{"formula": "tetragonal ordered MgSe0.5S0.5", "sg": "P4/mmm", "case": "3 + 3 superlattice", "xc": "PBEsol", "V/N [Å³/atom]": 18.8}
{"formula": "orthorhombic TiSiS4", "sg": "Cmmm", "xc": "PBEsol", "V/N [Å³/atom]": 17.8}
{"formula": "cubic perovskite STO", "xc": "PBEsol", "V/N [Å³/atom]": 11.8, "measured": "volume 11.85 Å³/atom (diffraction)"}
{"formula": "orthorhombic ordered Sn0.25Ge0.75", "sg": "Pmn21", "xc": "PBE", "V/N [Å³/atom]": 26.8}
{"formula": "Cd2Hg2S3Se", "sg": "Amm2", "case": "1 + 1 superlattice", "xc": "Stillinger-Weber (force field)", "V/N [Å³/atom]": 25.7}
{"formula": "trigonal ordered WSe1.5Te0.5", "sg": "P3m1", "xc": "PBE+D3(BJ)", "V/N [Å³/atom]": 20.9}
{"formula": "tetragonal ZnSnO2", "sg": "P4mm", "case": "3 + 3 superlattice", "xc": "PBE+D3(BJ)", "V/N [Å³/atom]": 15.7}
{"formula": "orthorhombic ordered PtGe0.5Si0.5", "sg": "Pmn21", "xc": "PBEsol", "V/N [Å³/atom]": 15.5}
{"formula": "CoFe", "sg": "P-6m2", "xc": "PBEsol", "V/N [Å³/atom]": 10.0, "measured": "CoFe (Pm-3m): volume 11.66 Å³/atom (diffraction)"}
{"formula": "La3Pb", "sg": "Pm-3m", "xc": "PBEsol", "V/N [Å³/atom]": 31.0}
{"formula": "orthorhombic ordered Hf0.5Ti0.5SiO4", "sg": "Cmmm", "case": "1 + 1 superlattice", "xc": "PBE", "V/N [Å³/atom]": 10.0}
{"formula": "trigonal ordered Mo0.5W0.5Se1.5Te0.5", "sg": "P3m1", "case": "2 + 2 superlattice", "xc": "PBE+D3(BJ)", "V/N [Å³/atom]": 20.8}
{"formula": "AgAu", "sg": "P4/mmm", "case": "3 + 3 superlattice", "xc": "PBEsol", "V/N [Å³/atom]": 16.8}
{"formula": "rhombohedral TaMoW6", "sg": "R-3m", "case": "2 + 2 superlattice", "xc": "PET-OMAD-S (machine-learned potential)", "V/N [Å³/atom]": 15.9}
{"formula": "triclinic ordered Hf0.25Zr0.25Ti0.5Si", "sg": "P-1", "case": "2 + 2 superlattice", "xc": "PET-OMat-S (machine-learned potential)", "V/N [Å³/atom]": 16.3}
{"formula": "hexagonal LaCeCl6", "sg": "P-6", "xc": "PBE", "V/N [Å³/atom]": 27.0}
{"formula": "hexagonal PtAu", "sg": "P-6m2", "xc": "EAM (force field)", "V/N [Å³/atom]": 16.1}
{"formula": "orthorhombic ordered WSi0.5Ge0.5", "sg": "Pmm2", "xc": "PBE", "V/N [Å³/atom]": 15.6}
{"formula": "tetragonal PbSnSSe", "sg": "P4/mmm", "xc": "r²SCAN", "V/N [Å³/atom]": 27.1}
{"formula": "trigonal ordered SnSSe0.75Te0.25", "sg": "P3m1", "xc": "LDA", "V/N [Å³/atom]": 23.7}
{"formula": "trigonal GaAlSiO", "sg": "P3m1", "xc": "PBE", "V/N [Å³/atom]": 18.6}
{"formula": "trigonal ordered Mo0.5W0.5S1.5Se0.5", "sg": "P3m1", "case": "1 + 1 superlattice", "xc": "GFN1-xTB (tight binding)", "remark": "doubtful: it relaxed to a cell whose proportions differ from the given one's by over 8%", "V/N [Å³/atom]": 17.7}
{"formula": "orthorhombic Y2Ir2MgAl", "sg": "Pmma", "case": "2 + 2 superlattice", "xc": "PBE", "V/N [Å³/atom]": 19.2}
{"formula": "orthorhombic Sb2STeI2", "sg": "Pmn21", "xc": "PBE+D3(BJ)", "V/N [Å³/atom]": 31.6}